| crystal | symmetry | case | expt. | method | remark | result |
|---|---|---|---|---|---|---|
| Ga1 Ge1 H1 Sr1 | P3m1, #156 | - | - | PET-OMat-S+D3(BJ) (machine-learned potential) | - | ΔHf -0.5 eV/atom |
| marcasite ferrous disulfide | - | ε_[001] = -1.6%, uniaxial | unstrained FeS2 (Pnnm): highest zone-centre phonon = 455 cm⁻¹ (Raman scattering) | DFT (LDA) | without LO-TO splitting | top zone-centre optical mode 496 cm⁻¹ |
| ordered W0.5Mo0.5O2 | P-6m2, #187 | +1% strain along the [1-100] axis, no transverse cell relaxation | - | PET-MAD-S 1.6+D3(BJ) (machine-learned potential) | - | lowest q = 0 optical phonon frequency ν_opt (minus sign if imaginary) 24.15 cm⁻¹ |
| Eu-Rh-Ga compound EuRhGa | Pnma, #62 | - | - | PBE+U | - | ΔHf -0.6 eV/atom |
| Co3PtGeSi3 | R3 | +1.5% biaxial strain in the (11-20) plane | - | DFT-PBE | - | cell length c 8.215 angstrom; density 8.858 g/cc; mean nearest-neighbour distance 2.380 angstrom; shortest Si–neighbor distance in the first coordination shell 2.355 angstrom; longest Si–neighbour distance in the first coordination sphere 3.058 angstrom; (11-20) out-of-plane strain -1.394 % |
| C1 Ge2 Si1 | Pmm2, #25 | pressure: 5 GPa | - | GFN1-xTB (tight binding) | - | electronic density of states near the Fermi level (within about 0.4 eV) 0.220 states/eV per atom |
| Ni-Cu compound NiCu4 | C2/m, #12 | +1.5% biaxial strain parallel to (001) | - | WC | - | mean atomic volume 11 Å³ per atom |
| ordered BaS0.5Te0.5 | R-3m, #166 | - | - | DFT-PBEsol | - | mean atomic volume 36 Å³ per atom |
| antifluorite dimagnesium stannide | Fm-3m, #225 | - | Debye temperature = 340 K (from elastic constants, from measured elastic constants) | DFT-PBE | - | polycrystalline longitudinal elastic wave velocity vl 4.645 km/s; polycrystalline transverse sound velocity 2.728 km/s; elastic Debye temperature θD 302.0 K |
| Sr3ZrHf2O9 | P4/mmm | -1.5% biaxial strain in the (110) plane | - | DFT-PBEsol | - | mean atomic volume 14 Å³ per atom |
| ordered SnS1.5Se0.5 | P3m1, #156 | +2% biaxial strain parallel to (0001) | - | PBE0@PBE | - | calculated minimum vertical band gap 2.435 eV |
| ordered Hf0.5Zr0.5O2 | Pmmn, #59 | -0.75% biaxial strain parallel to (001) | - | DFT-r2SCAN | - | longest O–neighbour distance in the first coordination sphere 2.063 angstrom; (001) out-of-plane strain 0.334 % |
| PtTe (platinum telluride) | P6_3/mmc, #194 | - | - | DFT-PBEsol | - | electronic density of states near the Fermi level (within about 0.2 eV) 0.548 states/eV per atom; mean Fermi speed 6.682 10⁵ m/s |
| Al3P2As | P3m1 | -3.6% uniaxial strain along [0001], other dimensions held | - | DFT-PBE | - | mean nearest-neighbour distance 2.360 angstrom; shortest P–neighbor distance in the first coordination shell 2.338 angstrom; longest P–neighbour distance in the first coordination sphere 2.384 angstrom |
| VSnPtSe6 (vanadium tin platinum selenide) | P3m1, #156 | +2% biaxial strain parallel to (0001) | - | DFT-r2SCAN | - | net magnetic moment μ 0.1 μB per atom |
| Mn1 S2 Se2 Ti2 | C2/m, #12 | - | - | revPBE | doubtful: it includes the strain energy of another functional's geometry | ΔHf -1.1 eV/atom |
| cubic strontium titanium trioxide | - | - | volume = 11.91 Å³/atom (diffraction) | DFT-PBE | - | mean atomic volume 12 Å³ per atom |
| In3AlGa2P3As3 | P31m | +1% biaxial strain in the (0001) plane, other dimensions held | - | HSEsol | - | calculated minimum vertical band gap 0.528 eV |
| Ge1 Mg1 O2 | P4mm, #99 | - | - | DFT (LDA) | - | calculated minimum vertical band gap 1.463 eV |
| alpha′-Ag3In | - | ε_[001] = +3%, uniaxial | - | rVV10 | doubtful: the k-mesh, or the interpolation on it, may be too coarse | lowest q = 0 optical phonon frequency ν_opt (minus sign if imaginary) 79.24 cm⁻¹ |
| NaAg2FeO3 | P42/mnm | - | - | PBE+U | - | mean atomic volume 15 Å³ per atom |
| Fe2CoPdB2 | Cm | - | - | SevenNet-0 (machine-learned potential) | without LO-TO splitting | top zone-centre optical mode 656 cm⁻¹ |
| Rh-Co compound RhCo | P-6m2, #187 | - | - | DFT-PBE | - | electronic DOS g(EF) 1.016 states/eV per atom; mean Fermi speed 3.771 10⁵ m/s; spin polarization near EF -28.64 %; maximum local spin moment 1.959 μB |
| VRu2TaO8 (vanadium ruthenium tantalum oxide) | Cmm2, #35 | lattice fixed to that of VNb2TaO8 | - | DFT-PBEsol | - | net magnetic moment μ 0.0 μB per atom |
| elpasolite K2LiScF6 | Fm-3m, #225 | pressure: 6 GPa | - | MACE-MPA-0 (machine-learned potential) | - | polycrystalline longitudinal elastic wave velocity vl 6.005 km/s; polycrystalline transverse sound velocity 3.374 km/s; elastic Debye temperature θD 478.9 K |
| PbCd3S4 (lead cadmium sulfide) | R3m, #160 | - | - | MACE-MPA-0 (machine-learned potential) | - | mean atomic volume 28 Å³ per atom |
| H1 O2 Sc1 | Cmc2_1, #36 | - | - | r²SCAN+D3(BJ) | without LO-TO splitting | top zone-centre optical mode 3215 cm⁻¹ |
| PdNiGeSi | P21/m | - | - | DFT-r2SCAN | doubtful: it includes the strain energy of another functional's geometry | ΔHf -0.4 eV/atom |
| CuIn | R-3m | - | - | MACE-MPA-0 (machine-learned potential) | - | ΔHf 0.2 eV/atom |
| titanium(IV) oxide | P2_1/c, #14 | lattice fixed to that of HfO2 | unstrained TiO2 (anatase, I41/amd): hole mass = 0.8 m_e | DFT-PBE | - | reciprocal of the direction-averaged inverse hole effective mass 1.911 m_e |
| zinc-blende AlP | F-43m | - | static permittivity = 9.8 (zincblende) | DFT-PBE | - | static dielectric constant ε0 10 |
| Y2ScNbO7 (yttrium scandium niobium oxide) | Cm, #8 | -2.4% biaxial strain parallel to (010) | - | DFT-PBE | - | E(ε) − E(0) 9.713 meV atom⁻¹; average in-plane stress (σxx + σyy)/2 (tensile > 0) -3.926 GPa |